Calculated properties

Q: What does HSE12s+SOC give for an InTl4Br5(100) slab (space group I4/m) (10.3 Å film)?
A: The calculated band gap is 2.86 eV.

Q: What does DFT-HSE06 give for Sc2ZrN2 (space group R-3m)?
A: The calculated band gap is 0.00 eV.

Q: What does DFT-HSE06 give for Sr2PbGe2 (space group Cmmm)?
A: The calculated band gap is 0.00 eV.

Task: estimate the DFT-HSE06 result for IrCuK2H6 (space group P-3m1).
Answer: calculated band gap 3.24 eV

Q: What does HISS+SOC give for Nb2WS4Se2 (space group Cm)?
A: The calculated band gap is 0.00 eV.

Task: estimate the DFT-HSE06 result for a NbAlCN(11-20) slab (space group P3m1) (4.8 Å film).
Answer: calculated band gap 0.00 eV

Task: estimate the r2SCAN+SOC result for AuPt (space group Pmmn).
Answer: calculated band gap 0.00 eV
As measured, Au0.5Pt0.5 (alloy) has a band gap of 0 eV (metallic, no gap).

Q: What does DFT-PBEsol give for PtLaGe3 (space group Fmm2)?
A: The calculated band gap is 0.00 eV.

Task: estimate the DFT-HSE06 result for the (001) surface of RbLiBr2 (space group P4/nmm) (9.6 Å film).
Answer: calculated band gap 5.01 eV

Q: What does DFT-r2SCAN give for Au2GeO3 (space group Cc)?
A: The calculated band gap is 0.73 eV.

Q: What does DFT-HSE06 give for the (010) surface of SrI2 (strontium diiodide) (space group Pbca) (7.6 Å film)?
A: The calculated band gap is 4.64 eV.

Q: What does DFT-PBEsol give for a Pd2AsTe(010) slab (space group P21/c) (6.4 Å film)?
A: The calculated band gap is 0.00 eV.

Q: What does DFT-HSE06 give for an InPdBa(10-10) slab (space group P-62m) (6.7 Å film)?
A: The calculated band gap is 0.00 eV.

Q: What does DFT-PBEsol give for a CeYbSe3(110) slab (space group Cmcm) (3.8 Å film) (remark: doubtful)?
A: The calculated band gap is 0.21 eV.

Q: What does DFT-HSE06 give for Al5CuMn4 (space group P4/mmm)?
A: The calculated band gap is 0.00 eV.

Task: estimate the DFT (LDA) result for a 2D slab of CaS2C2O6F6 (space group R-3) (2 layers).
Answer: calculated band gap 6.70 eV

Task: estimate the DFT-HSE06 result for SnGe3Si9C (space group Cm).
Answer: calculated band gap 0.00 eV

Q: What does LAK give for a rock-salt lead polonide(001) slab (9.9 Å film)?
A: The calculated band gap is 0.61 eV.

Task: estimate the DFT-HSE06 result for Cu7Ag2 (space group R-3).
Answer: calculated band gap 0.00 eV

Q: What does DFT-HSE06 give for LiAs (lithium monoarsenide) (space group P21/c)?
A: The calculated band gap is 0.93 eV.

Task: estimate the DFT (LDA) result for Mg15Rh3Cu2Hg (space group C2/m).
Answer: calculated band gap 0.00 eV

Task: estimate the DFT-HSE06 result for a VK2Cl3F(010) slab (space group Immm) (9.8 Å film) (remark: not the ground state).
Answer: calculated band gap 3.02 eV

Task: estimate the DFT-HSE06 result for a RhSrBaO3(100) slab (space group C2/m) (13.0 Å film).
Answer: calculated band gap 0.00 eV

Task: estimate the HSE12s result for a bcc elemental tantalum(311) slab (6.4 Å film).
Answer: calculated band gap 0.00 eV
Measurements on bulk Ta (Im-3m) find a band gap of 0 eV (a metal, no gap).